Simulation summary

At the r2SCAN meta-GGA level, tetragonal Cu5 Se1 Zn1 (P4/mmm) shows a heat of formation of -0.02 eV/atom.
At the DFT-LDA level, cubic Cu3 Ti1 (Pm-3m) shows a total magnetic moment per atom of 0.02 Bohr magnetons per atom.
At the r2SCAN meta-GGA level, InN (F-43m) shows a volume of 15.7 Å³/atom. In the lab, InN (P63mc) shows a volume of 15.39 Å³/atom (diffraction).
According to DSH+SOC, tetragonal Ag1 Br2 Cs1 (P4/nmm) has a calculated band gap of 4.75 eV.
According to r2SCAN meta-GGA, trigonal Al2 C4 Ti3 W3 (P-3m1) has a heat of formation of -0.42 eV/atom.
At the DFT (PBEsol) level, SbRhF6 (R-3) shows a mh* (harmonic average over directions) of 3.717 m_0, a polycrystalline shear modulus in the Voigt-Reuss-Hill approximation of 17.80 GPa, a Young's modulus (Voigt–Reuss–Hill average) of 38.80 GPa, a C11 of 33.17 GPa and a C12 of -7.74 GPa.
According to WC, tetragonal Cd1 K1 Na1 Te2 (I-4m2) has a C13 of 9.98 GPa, a C33 of 37.40 GPa, a C44 of 0.78 GPa and a Poisson's ratio (Hill) of 0.386.
At the MS2 level, tetragonal Li1 Na2 P1 Se4 (I-4) (remark: doubtful: it includes the strain energy of another functional's geometry) shows a heat of formation of -0.83 eV/atom.